Calculated properties

Q: What does DFT-PBEsol give for Cs3RbAs4H4 (P1) (pressurized to 3 GPa) (remark: without LO-TO splitting)?
A: The ω_max(Γ) is 1943 cm-1.

Task: estimate the HISS result for YbNi4Cd (F-43m) (biaxially strained by -2% in the (111) plane).
Answer: mean density of states in a window of roughly ±0.2 eV centred on EF 0.468 states/eV per atom, E_strained − E_unstrained 7.891 meV per atom and average in-plane stress (σxx + σyy)/2 (tensile > 0) -4.865 GPa

Task: estimate the DFT-PBEsol result for WPtAu (P4/nmm).
Answer: formation energy per atom -0.13 eV per atom

Task: estimate the optPBE-vdW result for BaPtSi3 (I4mm).
Answer: calculated VBM–CBM gap 0.00 eV
In experiments on BaPtSi3 (I4mm), the band gap is 0 eV (a metal, no gap).